Simulation summary

cubic Laves phase LuAl$_{2}$ in #227 by r2SCAN => a 7.701 Å; vs lab value: a = 7.742 Å (powder XRD)
NaCl-type LaSb by RPBE => a 6.612 Å; vs lab value: a = 6.49 Å (rock salt)